{"formula": "Mn7SiO12", "sg": "I41/acd", "xc": "DFT (PBE)", "theoretical bandgap energy [eV]": 0.17}
{"formula": "Na2Te", "sg": "Fm-3m", "case": "on the r2SCAN+rVV10 structure", "xc": "G₀W₀@r2SCAN, plus r2SCAN's shift by spin-orbit coupling", "theoretical bandgap energy [eV]": 3.78}
{"formula": "chalcopyrite silver aluminum telluride", "xc": "r2SCAN-L", "theoretical bandgap energy [eV]": 1.54, "lab value": "band gap 2.27 eV (300 K, room-temperature measurement quoted from Tell et al.)"}
{"formula": "BaSrTi2O6", "sg": "Fm-3m", "case": "on the r2SCAN structure", "xc": "HSE06 with spin-orbit coupling", "theoretical bandgap energy [eV]": 3.26, "lab value": "Ba0.5Sr0.5TiO3 (alloy, Pm-3m): optical gap 3.2 eV (film, spin-coated at 8000 rpm on Si, annealed at 850 C, Tauc plot from reflectance)"}
{"formula": "WNa3O4Cl", "sg": "P4/nmm", "xc": "PBE+U", "theoretical bandgap energy [eV]": 4.55}
{"formula": "ZnDyCsTe3", "sg": "Cmcm", "xc": "HSE06, corrected for spin-orbit coupling", "remark": "4f levels left out", "theoretical bandgap energy [eV]": 1.91, "lab value": "band gap 2.12 eV (orthorhombic, approximate)"}
{"formula": "vacancy-ordered double perovskite rubidium hexabromotellurate", "sg": "Fm-3m", "xc": "HSEsol", "theoretical bandgap energy [eV]": 2.47, "lab value": "optical gap 2.07 eV (powder, UV-visible absorption edge)"}
{"formula": "barium orthovanadate (Ba3V2O8)", "sg": "R-3m", "case": "structure relaxed at the r²SCAN level", "xc": "B3LYP", "theoretical bandgap energy [eV]": 5.68, "lab value": "optical gap 4.0 eV (rhombohedral, fundamental absorption boundary, optical absorption)"}
{"formula": "KEuSiS4", "sg": "P21", "case": "on the r2SCAN structure", "xc": "HLE17", "theoretical bandgap energy [eV]": 0.00, "lab value": "band gap 1.72 eV"}
{"formula": "In2SrAs2", "sg": "P63/mmc", "xc": "PBE0", "theoretical bandgap energy [eV]": 0.70}
{"formula": "ZnHoCsTe3", "sg": "Cmcm", "case": "structure relaxed with r2SCAN+rVV10", "xc": "G₀W₀@r2SCAN", "remark": "4f levels left out", "theoretical bandgap energy [eV]": 2.72, "lab value": "band gap 2.12 eV (approximate value)"}
{"formula": "Cs2CO3", "sg": "P21/c", "xc": "HSE06 hybrid DFT", "theoretical bandgap energy [eV]": 4.88}
{"formula": "1T-germanium diiodide", "case": "structure relaxed with r2SCAN+rVV10", "xc": "HSE06 hybrid DFT", "theoretical bandgap energy [eV]": 2.57, "lab value": "band gap 2.59 eV (optical measurement)"}
{"formula": "Pb2Nb2O15Se4", "sg": "C2/c", "xc": "revPBE", "theoretical bandgap energy [eV]": 2.97, "lab value": "Pb2Nb2O15Se4 (monoclinic): band gap 3.15 eV"}
{"formula": "zinc blende gallium arsenide", "sg": "F-43m", "case": "structure relaxed at the r²SCAN level", "xc": "LC-ωPBE", "theoretical bandgap energy [eV]": 5.59, "lab value": "band gap 1.43 eV (zincblende)"}
{"formula": "brucite magnesium hydroxide", "xc": "r2SCAN0", "theoretical bandgap energy [eV]": 7.62}
{"formula": "chalcopyrite copper aluminum disulfide", "case": "structure relaxed at the r²SCAN level", "xc": "DD-RSH-CAM with spin-orbit coupling", "theoretical bandgap energy [eV]": 3.94, "lab value": "band gap 3.45 eV"}
{"formula": "bismuth thiophosphate (BiPS4)", "sg": "Ibca", "case": "structure relaxed with r2SCAN+rVV10", "xc": "PBE0", "theoretical bandgap energy [eV]": 2.95}
{"formula": "antifluorite lithium sulfide", "xc": "BLYP", "theoretical bandgap energy [eV]": 3.65}
{"formula": "magnesium sulfide (MgS)", "sg": "F-43m", "case": "structure relaxed at the r²SCAN level", "xc": "r2SCANh", "theoretical bandgap energy [eV]": 4.72}
{"formula": "NaSb", "sg": "P21/c", "xc": "HSE06 hybrid DFT", "theoretical bandgap energy [eV]": 0.90, "lab value": "band gap 0.8 eV (monoclinic, approximate)"}
{"formula": "chalcopyrite zinc tin arsenide", "case": "structure relaxed with r2SCAN+rVV10", "xc": "r2SCANh", "theoretical bandgap energy [eV]": 0.84, "lab value": "band gap 0.73 eV (chalcopyrite, at Γ)"}
{"formula": "In4P6S18", "sg": "P21/c", "case": "structure relaxed with r2SCAN+rVV10", "xc": "an optimally tuned hybrid with spin-orbit coupling", "theoretical bandgap energy [eV]": 3.03}
{"formula": "In2EuAs2", "sg": "P63/mmc", "xc": "PBE0", "theoretical bandgap energy [eV]": 0.34, "lab value": "In2EuAs2 (P63/mmc): band gap 0.1 eV (doped, infrared interband onset)"}
{"formula": "MnP-type iridium monosilicide", "sg": "Pnma", "xc": "revPBE", "theoretical bandgap energy [eV]": 0.00}
{"formula": "cubic scandium nitride", "xc": "r2SCANh", "theoretical bandgap energy [eV]": 0.91, "lab value": "band gap 0.9 eV"}
{"formula": "hexagonal lanthanum bromide", "sg": "P63/m", "case": "structure relaxed with r2SCAN+rVV10", "xc": "DD-r2SCANH with spin-orbit coupling", "theoretical bandgap energy [eV]": 5.37, "lab value": "band gap 5.3 eV"}
{"formula": "In2Na2GeS6", "sg": "Cc", "case": "structure relaxed with r2SCAN+rVV10", "xc": "CAM-B3LYP", "theoretical bandgap energy [eV]": 6.10, "lab value": "band gap 3.17 eV (powder, 298 K, UV-vis diffuse reflectance)"}
{"formula": "rhombohedral neodymium aluminate", "xc": "DFT-LDA", "remark": "4f levels left out", "theoretical bandgap energy [eV]": 4.26}
{"formula": "rock salt holmium nitride", "xc": "DFT (PBEsol)", "remark": "4f levels left out", "theoretical bandgap energy [eV]": 0.00, "lab value": "HoN (Fm-3m): smallest direct gap 1.48 eV (film, optical spectroscopy)"}
{"formula": "InGdBa2Te5", "sg": "Cmc21", "case": "structure relaxed with r2SCAN+rVV10", "xc": "HSE06 hybrid DFT", "theoretical bandgap energy [eV]": 1.38}
{"formula": "huntite-type YAB", "xc": "HSE06+D3", "theoretical bandgap energy [eV]": 7.44, "lab value": "optical gap 7.29 eV (vacuum-ultraviolet transmission cutoff)"}